Computed values

| Formula | Space group | Case | Method | Remark | Formation enthalpy [eV/atom] | measured |
|---|---|---|---|---|---|---|
| Ba2 O6 Sc1 Ta1 | Amm2, no. 38 | - | PBEsol | - | -3.3 | - |
| Ge1 Nb1 O6 Si1 | P2, no. 3 | - | r2SCAN | - | -2.3 | - |
| Co1 Ti1 | P6̄m2, no. 187 | - | LAK | doubtful: it includes the strain energy of another functional's geometry | 0.3 | Co1 Ti1 (Pm-3m): formation enthalpy -82.6 kJ/mol, or -0.428 eV/atom (298 K, direct synthesis calorimetry) |
| C2 Pb1 Ti4 Zn1 | P6̄m2, no. 187 | - | PBE | - | -0.6 | - |
| Nb1 O4 Sb1 | Cmmm, no. 65 | - | PBE | doubtful: it includes the strain energy of another functional's geometry | -1.8 | - |
| SrZrO2S | P4/mmm | - | PBE | - | -2.7 | - |
| B1 Ga1 P2 | R3m, no. 160 | - | SevenNet-0 (machine-learned potential) | - | -0.2 | - |
| MoSeTe | P3m1 | P3m1 order with 14% unlike pairs | r2SCAN | doubtful: it includes the strain energy of another functional's geometry | -0.5 | - |
| L12 PdFe₃ | - | magnetic ordering: ferromagnetic | PBE | - | 0.1 | - |
| O6 Sn1 Sr2 Zr1 | P4/mmm, no. 123 | - | PBEsol | - | -2.9 | - |
| Fe1 O6 Sr2 Ti1 | P4/mmm, no. 123 | - | PBEsol | - | -2.7 | - |
| Co2 Mn1 Ni1 | I4/mmm, no. 139 | - | SevenNet-0 (machine-learned potential) | doubtful: it relaxed to a cell whose proportions differ from the given one's by over 8% | 0.0 | - |